Computed values

SCAN+rVV10 gives the V$_\text{Ni}$[0] defect in cubic NiAlSn [F$\bar{4}$3m] (24-atom cell, μ$_{i}$ = μ$_{i}$(pure element)) (remark: doubtful: it includes the strain energy of another functional's geometry) a defect formation enthalpy ΔH$_{f}$ of 1.8 eV.
HSE06 predicts that Y substituting for Pb in rock-salt PbSe [Fm-3m] (1 in 16) has a calculated largest E$_{g}$ near the Fermi energy of 0.889 eV and a calculated HOMO-LUMO gap of 0.000 eV. When undoped PbSe (cubic, Fm-3m) is measured, the band gap is 0.28 eV (298 K).
r²SCAN gives the V$_\text{Au}$[0] defect (site 1 of 3) in orthorhombic MnAu$_{5}$Zn$_{2}$ [Pbam] (32-atom supercell) an electronic DOS in a window of about ±0.4 eV centered on the Fermi energy of 0.322 states/eV per atom, a near-E$_{F}$ spin polarization of -11.54 %, a net spin magnetisation per cell of 17.3 μB and a maximum site-projected spin moment of 4.304 μB.
PBEsol+DMFT predicts that the (100) face of monoclinic RbCrI$_{3}$ [C2/m] (t$_{film}$ = 20.4 Å) has a largest long-lived d-shell local moment in the paramagnetic state of 4.070 μB and a maximum equal-time d-shell moment of 4.135 μB.
r²SCAN+SOC gives the (100) face of tetragonal YPt$_{5}$Al$_{2}$ [I4/mmm] (t$_{film}$ = 6.1 Å) a work function Φ of 4.4 eV.
HSE06 gives a neutral Zr vacancy (site 3 of 3) in HfZr5C5 [P-1] (33-atom cell, from the pure elements) (remark: doubtful: it includes the strain energy of another functional's geometry) a defect formation enthalpy ΔH$_{f}$ of 6.9 eV.
r²SCAN+D3(BJ) gives hexagonal WMo$_{2}$VS$_{8}$ [P$\bar{6}$m2] an electronic DOS in a window of about ±0.4 eV centered on the Fermi energy of 0.103 states/eV per atom, a near-E$_{F}$ spin polarization of -49.70 % and a maximum site-projected spin moment of 0.950 μB.
PBEsol predicts that YAgSnTe3 [P21/m] has a v$_{t}$ (polycrystal) of 1.733 km/s and a Debye temperature derived from elastic moduli of 187.6 K.
MN12-SX gives Ga substituting for B in SrPt2B [P3212] (1 in 9) an electronic DOS in a window of about ±0.4 eV centered on the Fermi energy of 0.298 states/eV per atom.
r²SCAN predicts that the (111) surface of PuRh3 [Pm-3m] (4.5 Å film) has an electronic DOS in a window of about ±0.2 eV centered on the Fermi energy of 2.559 states/eV per atom.
DD-r²SCANH gives As substituting for Cu in CuSiO3 [Pmma] (1 in 6) (remark: not the ground state; doubtful) a calculated largest E$_{g}$ near the Fermi energy of 1.555 eV. Experimentally, undoped CuSiO3 (dehydrated dioptase, R-3) has a band gap of 3.52 eV (powder, 300 K, UV-VIS reflectance).
r²SCAN predicts that the O$_\text{i}$[0] defect in monoclinic In$_{3}$Ga$_{2}$Al$_{3}$P$_{8}$ [Pm] (32-atom supercell) has a largest displacement of a host atom of 0.390 Å.